First-principles data

rhombohedral ordered Ge0.25Si0.75 [R3m], -0.75% biaxial strain in the (0001) plane
functional: SevenNet-l3i5 (machine-learned potential)
remark: without LO-TO splitting
maximum zone-center phonon frequency (no LO-TO splitting): 444 cm⁻¹
expt.: Ge0.25Si0.75 (diamond-type random alloy, Fd-3m): highest zone-centre phonon = 502 cm⁻¹ (film, 300 K, Raman scattering)

Pt2PdNiSi4 [Pm], -1.2% biaxial strain in the (100) plane
functional: PBEsol
density of electronic states g(E) within roughly 0.2 eV on either side of the Fermi level: 0.292 states/eV per atom

PbSe [Fm-3m], on the lattice of SnSe
functional: CHGNet 0.3.0 (machine-learned potential)
G_Hill: 4.61 GPa
polycrystalline Young's modulus (Hill): 13.49 GPa
elastic modulus C11: 75.84 GPa
elastic modulus C12: 52.46 GPa
elastic modulus C44: 2.18 GPa
Voigt-Reuss-Hill Poisson ratio ν_VRH: 0.463
expt.: unstrained PbSe (Fm-3m): shear modulus = 26.2 GPa (isotropic average of measured elastic constants), Young's modulus = 64.3 GPa (polycrystal, resonant ultrasound spectroscopy), Poisson's ratio = 0.29 (300 K, ultrasonic pulse-echo); unstrained PbSe (cubic, Fm-3m): C12 = 19 GPa; unstrained PbSe (rock salt, Fm-3m): C11 = 123.7 GPa (298 K), C44 = 15.9 GPa (298 K)

orthorhombic silicon(IV) selenide, +1.5% biaxial strain in the (001) plane, other dimensions held
functional: r2SCAN+D3(BJ)
electron effective mass m*: 0.74 mₑ

SrH4O3 [Pmc21]
functional: optB88-vdW
cell volume per atom: 9.2 A^3/atom

hexagonal molybdenum sulfoselenide [P-6m2], -0.75% biaxial strain in the (0001) plane
functional: PBE+D3(BJ)
cell volume per atom: 18.2 A^3/atom

Sr2OCl2 [Cmmm], at 6 GPa
functional: HSE06@PBE
calculated Eg^dir: 5.391 eV

monoclinic W2TiVO8 [Cm]
functional: MACE-MPA-0 (machine-learned potential)
remark: without LO-TO splitting
maximum zone-center phonon frequency (no LO-TO splitting): 610 cm⁻¹

Fe3Sb [Pm-3m]
functional: PET-OMat-S (machine-learned potential)
ΔHf: 0.13 eV per atom

tetragonal LiPt6Pd [P4/mmm]
functional: PBE
ΔHf: -0.21 eV per atom

Al2PSb [P-4m2]
functional: PBE
cell volume per atom: 25.1 A^3/atom

Pd2B [I4/mcm]
functional: PET-OMat-S (machine-learned potential)
ΔHf: -0.09 eV per atom